Simulation summary

A (0 1 0) slab of ScTaPt<sub>2</sub> in Amm2, no. 38 (d<sub>slab</sub> = 5.8 Å) was studied in PBEsol, where its calculated band gap equals 0.00 eV.

A two-dimensional structure of BiSb<sub>3</sub>SeTe<sub>5</sub> in Cm, no. 8 (2 monolayers) was studied in HSE06, where its calculated band gap equals 0.60 eV.

MoCrO<sub>5</sub>S in Pm, no. 6 was studied in r²SCAN+rVV10, where its formation energy equals -1.57 eV per atom.

A (0001) slab of β-tin nitride (d<sub>slab</sub> = 8.6 Å) was studied in PBE, where its electron affinity equals 5.52 eV.

Cd at the Al position in chalcopyrite silver aluminium sulfide in I-42d, no. 122 (1 out of 8) was studied in MS2, where its net spin moment of the cell equals 0.902 μB and its largest spin moment on one atom equals 0.052 μB.

Within r2SCAN, a two-dimensional structure of NbMoSe<sub>4</sub> in Pmmn, no. 59 (1-layer slab) is found to have a calculated band gap of 0.00 eV.

Sn at the Sc position in rocksalt scandium nitride (1 out of 16) was studied in PET-OMat-S (machine-learned potential), where its substitution energy equals 4.89 eV.

Within PBE, a (0 1 0) slab of In<sub>3</sub>Sn in Cm, no. 8 (d<sub>slab</sub> = 11.0 Å) (remark: doubtful: it includes the strain energy of another functional's geometry) is found to have a surface energy of 0.24 J/m².

Within r2SCAN, a neutral O vacancy (site 2 of 6) in NbZr3O8 in Pmm2 (24-atom cell, from the pure elements) is found to have a formation energy of 6.17 eV.

A sheet of PbBr2 in P-3m1 (1 layer) was studied in r2SCAN, where its electron affinity equals 4.07 eV.

Neutral interstitial Cu in Ge<sub>2</sub>Si<sub>5</sub> in Imm2, no. 44 (28-atom supercell, Si-rich conditions) was studied in SCAN (remark: doubtful: it includes the strain energy of another functional's geometry), where its formation energy equals 1.49 eV.

Within PBE, a neutral Pt-on-Co antisite (next to 8 Al, 1 Co and 1 Rh) in RhPtCo3Al10 in Pm (30-atom cell) is found to have a density of states within about 0.4 eV of the Fermi level of 0.409 states/eV per atom.

As measured, bulk LaScO3 (Pnma) has a band gap of 6.0 eV (onset of optical conductivity). Within PBEsol, the (100) surface of orthorhombic LaScO3 in Pnma (5.8 Å film) is found to have a calculated band gap of 3.36 eV.

Within AM05, neutral antisite Ti on the Ni sublattice in NiTi<sub>2</sub> in Fm-3m, no. 225 (24 atoms per supercell) is found to have a density of states within about 0.4 eV of the Fermi level of 1.591 states/eV per atom.

A (0 1 0) slab of PtNiSi<sub>2</sub> in Pmc2<sub>1</sub>, no. 26 (d<sub>slab</sub> = 11.5 Å) was studied in LDA, where its density of states within about 0.2 eV of the Fermi level equals 0.486 states/eV per atom.

Within RPBE, V2NbBC2 in P3m1 is found to have a volume of 10.2 Å³ per atom.